DFT results

At the HSE06 level, SrWO4 [I41/amd] shows a calculated lowest direct bandgap of 6.15 eV. According to r²SCAN+U, Ni5Ti3O12 [No. 146] has a formation energy of -2.08 eV/atom. According to r²SCAN+rVV10, Zn2SnAs2I2 [No. 115] has a G of 16 GPa and a modulus of elasticity in tension of 41 GPa. According to r2SCAN, trifluorosulfonium tetrafluoroborate [No. 62] has a crystal density of 2.44 g/cc, an E_hull (compound itself excluded from the hull) of -30 meV/atom and a cohesive energy (E_coh) of 4.06 eV/atom. At the r²SCAN+rVV10 level, RbNdTe2 [No. 166] (remark: 4f levels left out) shows a calculated bandgap energy of 1.54 eV. Experiment gives Mg3Bi2 (amorphous) an optical gap of 0.26 eV (film, 85 K, as deposited, unannealed, optical absorption). According to HSE06, magnesium bismuthide [No. 137] has a calculated bandgap energy of 0.76 eV. According to r2SCAN, the ordered Cu2Te2.5Se0.5(100) surface [No. 59] has a specific surface energy of 0.23 J/m^2. At the r2SCAN level, Ru7IrO16 [No. 71] shows a crystal density of 7.62 g/cc, an E_hull (compound itself excluded from the hull) of 0 meV/atom, a cohesive energy (E_coh) of 5.19 eV/atom and a DOS at EF of 0.35 per eV per atom. According to r2SCAN, Al2BC [No. 156] has a formation energy of 0.10 eV/atom. At the strained cells' stresses (r²SCAN+rVV10) level, Cu2CdP8 [No. 14] (temperature: 300, carriers: holes, doping: 19) shows a P-wave modulus (AMSET input) of 138 GPa. At the r2SCAN level, the ordered Hf1.5Ti0.5Ni(100) surface [No. 227] (treated as non-magnetic) shows a specific surface energy of 2.08 J/m^2. According to HSE06, BeZnSnGeP4 [No. 82] has a calculated bandgap energy of 1.85 eV. At the r²SCAN+rVV10 level, Zn2AuInSn2Te8 [No. 81] shows a formation energy of -0.29 eV/atom. According to HSE06, ordered Hg0.125Zn0.875Te [No. 216] has a calculated bandgap energy of 1.74 eV. At the HSE06 level, Ba2HfTe4 [No. 55] shows a calculated lowest direct bandgap of 1.05 eV. At the r2SCAN level, the Cu2CdSiTeS3(001) surface [No. 8] (remark: may be polar) shows a specific surface energy of 0.83 J/m^2. At the ensemble Monte Carlo (on r²SCAN's valleys corrected by HSE06) level, γ-gallium(II) selenide shows a (v_peak − vd(2E_peak))/v_peak for electrons of 11 %, a maximum electron drift velocity of 0.69 10⁷ cm/s, a field strength at which the electron drift velocity rises to 90% of its maximum of 46 kV/cm, a longitudinal electron mobility (∥ E, Monte Carlo) of 350 cm2/V·s, an electron ⟨E⟩ at 100 kV/cm of 0.216 eV and an average electron velocity over the first 50 nm at 100 kV/cm of 0.84 10⁷ cm/s. According to r2SCAN, the LuCuZnAsP(0001) surface [No. 156] (remark: may be polar) has a specific surface energy of 0.74 J/m^2. At the r²SCAN+U level, TiVO3 [No. 155] shows a net magnetic moment μ of 0.00 μB per atom. According to Boltzmann equation in the hybrid HSE06, Ca2VO4(O2) [P21/c] (temperature: 300) has a mean frequency-normalised phonon linewidth at 300 K from HSE06 Boltzmann transport of 24.25 %. According to r2SCAN, Sr4Si4C3 [No. 4] has an average volume per atom of 22.9 Å3/atom. At the r²SCAN+U level, Cu2ScO4 [No. 15] shows a crystal density of 5.66 g/cc and an E_hull (compound itself excluded from the hull) of 33 meV/atom. In experiments on NaSbTe2 (cubic, Fm-3m), the density is 5.24 g/cm³ (X-ray density, metastable, quenched). According to r²SCAN+rVV10, NaSbTe2 [Fd-3m] has a crystal density of 5.37 g/cc and a cohesive energy (E_coh) of 2.76 eV/atom. According to r2SCAN, Mn6TeO12 [No. 148] has a largest atomic magnetic moment of 3.22 μ_B, a μ0M of 0.00 T and a ferromagnetic stabilization energy relative to the lowest competing magnetic order of -26 meV per magnetic atom. At the r2SCAN level, CdInGeAsSeCl2 [P-3m1] shows an average volume per atom of 27.5 Å3/atom. At the r²SCAN+rVV10 level, Cs4TlInSb4 [No. 62] shows an average volume per atom of 44.3 Å3/atom. At the r2SCAN level, Ca2FePdH6 [No. 225] shows a formation energy of -0.49 eV/atom. According to r²SCAN+U, Bi3FeO6 [No. 36] has a calculated lowest direct bandgap of 2.55 eV. According to Boltzmann transport with scattering in proportion to the density of states (r²SCAN's bands fitted to HSE06's, with spin-orbit coupling), Ra3SnO [No. 221] (temperature: 300, bands: hse06) has a Seebeck coefficient S at 300 K and zero doping for a scattering rate proportional to the density of states of 44 μV/K. According to Boltzmann equation in PET-OMat, on a structure that the potential relaxed and DFT didn't, TiTaVO6 [No. 102] (temperature: 300) has a directionally averaged lattice contribution to the thermal conductivity at 300 K (MLFF + BTE) of 2.62 W/m-K, a largest principal value of the lattice thermal conductivity tensor at 300 K (machine learning interatomic potential, phonon BTE) of 3.01 W/m-K, a smallest principal value of the MLIP-based BTE lattice thermal conductivity tensor at 300 K of 2.43 W/m-K, a κL anisotropy (max/min) at 300 K from the phonon BTE with an ML potential of 1.24, an orientation-averaged phonon thermal conductivity at 300 K excluding phonon-isotope scattering (BTE with MLIP force constants) of 2.63 W/m-K and an average phonon linewidth-to-frequency ratio at 300 K from the Boltzmann transport equation with a machine-learned interatomic potential of 7.19 %. At the PBEsol level, LaAlN2 [No. 19] shows a net magnetic moment μ of 0.00 μB per atom. In the lab, CsIO3 (R3m) shows a volume of 20.37 Å³/atom (296 K, diffraction). At the r2SCAN level, CsIO3 [I4cm] shows an average volume per atom of 20.6 Å3/atom.